Calculated properties

compound; space group; system; observed; method; remark; electron effective mass m* [mₑ]
BAlP2; P-4m2; -; -; DFT (LDA); -; 0.43
NaTaN2; R-3m; -1.6% biaxial strain in the (11-20) plane; -; DFT-PBEsol; doubtful; 0.57
wurtzite ZnS; P63mc; -3% biaxial strain in the (0001) plane, other dimensions held; unstrained ZnS (P63mc): electron mass = 0.28 m_e (experimental value quoted from Madelung's 1992 compilation); DFT-PBEsol; -; 0.18
ZnSiN2; R-3m; -0.8% biaxial strain in the (0001) plane; -; mBJ; -; 0.47
BInN2; I-42d; -; -; DFT-r2SCAN; -; 0.32
Li2PdO2; Immm; -2.25% uniaxial strain along [010], other dimensions held; -; DFT-PBE; -; 0.81
Mg3SbAs; C2/m; -; -; DFT-PBEsol; -; 0.24
Al₄SbAs₃; P4̄3m, #215; -; -; DFT (LDA); -; 0.15
sodium yttrium lutetium sulfide (Na₃Y₂LuS₆); C2/m, #12; -; -; DFT-PBEsol; doubtful; 0.52
beryllium zinc sulfide (BeZnS₂); P3m1, #156; +1% [0001] uniaxial strain; -; DFT-PBEsol; doubtful; 0.50
hafnium nickel germanide (HfNiGe); F4̄3m, #216; biaxial ε∥ = -3.6%, (001) plane; -; DFT-PBE; -; 0.69
potassium lithium bromide (KLi₃Br₄); Pm3̄m, #221; -; -; DFT-PBE; -; 0.38
Al2PAs; I-42d; -; -; DFT (LDA); doubtful; 0.31
zincblende aluminum monophosphide; -; at 2 gigapascals; -; WC; -; 0.31
Ga2AlAs3; I-4m2; +2.25% uniaxial strain along [100], other dimensions held; -; DFT-r2SCAN; -; 0.07
half-Heusler PtHfGe; -; under uniaxial strain of +2.4% in the [001] direction, other dimensions fixed; -; DFT-PBE; doubtful; 0.28